Crystal; Symmetry; System; experiment; Theory; Remark; Result
LiCa3Cu2As3; Amm2, #38; -; -; HSE; -; theoretical Eg (direct) 1.05 eV
LaP3O9; P21/c; -; -; r²SCAN; -; theoretical Eg 5.6 eV
SrCaTi2O6; Pbcm, #57; -; -; HSE; -; theoretical Eg (direct) 3.92 eV
pyrite-type PtSb2; Pa-3, #205; -; -; r²SCAN; -; net spin moment 0.0 μB/atom
NaSH; Imm2, #44; -; -; HSE; -; theoretical Eg 4.3 eV
Li5Ti3Ge2B5O20; P1; -; -; r²SCAN; -; mean atomic volume 10 Å^3/atom
HoH2; Fm-3m; -; density = 8.04 g/cm³ (fluorite); r²SCAN; -; "crystal density 8.17 g/cc; E_hull (compound itself excluded from the hull) -27 meV atom⁻¹; DOS(EF) 0.20 per eV per atom"
K2Mg(TeO3)2; R-3m; -; -; r²SCAN; -; highest Γ-point phonon frequency without LO–TO splitting 774 cm-1
KSr3BiO6; R-3c, #167; element: Sr; -; PBEsol, harmonic; -; "lowest Γ-point optical phonon frequency (PBEsol, negative if imaginary) 68 cm-1; PBEsol maximum zone-center phonon frequency without the nonanalytic term 542 cm-1; minimum phonon wavenumber over wave vectors that double the unit cell (DFT-PBEsol, negative when imaginary) 51 cm-1; PBEsol frequency of the most unstable phonon mode (negative, or 0 if no mode is unstable) 0 cm-1; PBEsol highest phonon frequency ω_max 543 cm-1; average phonon frequency (PBEsol) 249 cm-1"
CaNb2O6; C2/m, #12; -; CaNb2O6 (Pbcn): highest zone-centre phonon = 904 cm⁻¹ (powder, FT-Raman at room temperature); r2SCAN+rVV10; without LO-TO splitting; maximum zone-center phonon frequency (no LO-TO splitting) 864 cm-1
alpha-CdCrO4; -; -; -; r²SCAN; -; "Fröhlich polaron coupling constant αe of conduction-band electrons 4.29; large electron polaron binding energy 208.7 meV; Fröhlich polaron coupling constant αh of valence-band holes 3.03; large-polaron binding energy Ep (holes) 141.7 meV; average energy of the polar LO modes 45 meV; ε∞ (polaron model input) 3.87"
LaY3I2O12Cl2; P21212, #18; -; -; r²SCAN; -; net spin moment 0.0 μB/atom
NaRh2P2; Amm2, #38; -; -; r2SCAN, for the best-conducting or the mean polarisation; -; ħω_p of the lowest plasmon (most conductive polarisation or polarisation average) 18.72 eV
PbDyBiS4; Pnma, #62; -; -; r²SCAN; -; enthalpy of formation -1.2 eV per atom
Bi2Sn2Se5; C2/m, #12; -; -; r2SCAN+rVV10; -; net spin moment 0.0 μB/atom
Ni3TeO6; R3, #146; -; ordered moment = 2.03 μB (for Ni, neutron powder diffraction); r2SCAN+U; -; "maximum on-site magnetic moment 1.70 μ_B; magnetisation μ0M 0.00 T; energy gain of the FM state over the most stable alternative spin configuration -11 meV per magnetic atom"
TiTeS; P3m1, #156; -; -; r2SCAN+rVV10, harmonic; -; "lowest zone-centre optical mode frequency calculated with r2SCAN (negative if imaginary) 121 cm-1; r2SCAN frequency of the highest-lying Γ phonon before the LO-TO correction 352 cm-1; minimum r2SCAN phonon frequency at cell-doubling zone-boundary points (negative if imaginary) 26 cm-1; ω of the most unstable phonon (r2SCAN, imaginary given as negative, 0 if none) 0 cm-1; phonon cutoff frequency from r2SCAN 352 cm-1; first moment of the normalized r2SCAN phonon density of states 187 cm-1"
Ba(N3)2; P21/m; -; static permittivity = 7.7; r²SCAN; -; static dielectric constant κ 7
Th3CdN; Pm-3m; -; -; phonons alone in PBEsol, at 300 K; -; electron mean free path λ (300 K) 5.5 nm
Fe2RhPd; I4/mmm, #139; -; -; r²SCAN; -; mean atomic volume 14 Å^3/atom
Rh3Pb2Sn; P6/mmm, #191; -; -; r²SCAN; -; net spin moment 0.0 μB/atom
Hf2Se; P63/mmc; -; -; GGA-PBEsol; -; bulk resistivity at room temperature 57 μΩ cm
ThSbAs; P4/nmm, #129; -; -; r²SCAN; -; "crystal density 8.85 g/cc; atomisation energy per atom 4.94 eV per atom; DOS(EF) 0.261 per eV per atom"
SrTi2SnO6; R3m; -; -; r²SCAN; -; net spin moment 0.0 μB/atom